{"formula": "TiZn₄Zr", "sg": "F4̄3m", "case": "biaxially strained by +1.5% in the (001) plane", "xc": "DFT (PBEsol)", "volume [Å³/atom]": 15.6}
{"formula": "rubidium hexachlorotitanate", "sg": "P3̄m1", "xc": "r2SCAN meta-GGA", "volume [Å³/atom]": 27.4, "lab value": "Rb2TiCl6 (Fm-3m): volume 27.13 Å³/atom (diffraction)"}
{"formula": "Ag₂BaS₂SiTe₂", "sg": "C2", "case": "biaxially strained by +0.8% in the (001) plane", "xc": "SevenNet-l3i5 (machine-learned potential)", "volume [Å³/atom]": 28.5}
{"formula": "Ru₂Y₃Zn", "sg": "P4/mmm", "xc": "DFT (PBEsol)", "volume [Å³/atom]": 20.0}
{"formula": "Li2BaSbP", "sg": "I4mm", "xc": "SOGGA11-X", "volume [Å³/atom]": 23.4}
{"formula": "As₂BaSb₂Sr₃Zn₂", "sg": "Pm", "xc": "DFT-LDA", "volume [Å³/atom]": 29.7}
{"formula": "BaCaCd₂Zn₂", "sg": "P3̄m1", "xc": "DFT (PBEsol)", "volume [Å³/atom]": 26.2}
{"formula": "iridarsenite (iridium diarsenide)", "sg": "P2₁/c", "xc": "r2SCAN meta-GGA", "volume [Å³/atom]": 17.7, "lab value": "volume 17.34 Å³/atom (diffraction)"}
{"formula": "S₃Te₂Zn₅", "sg": "C2", "case": "-1.5% strain applied along the [010] axis", "xc": "HSE06 hybrid DFT", "volume [Å³/atom]": 23.1}
{"formula": "magnesium hexafluorotitanate", "sg": "Fm3̄m", "xc": "MS0", "volume [Å³/atom]": 14.2}
{"formula": "ZnGeSe2", "sg": "P3m1", "xc": "DFT-LDA", "volume [Å³/atom]": 21.9}
{"formula": "dicobalt carbide", "sg": "Pnnm", "case": "biaxially strained by -2.25% in the (001) plane", "xc": "r2SCAN meta-GGA", "volume [Å³/atom]": 8.7, "lab value": "unstrained Co2C (Pnnm): volume 9.38 Å³/atom (diffraction)"}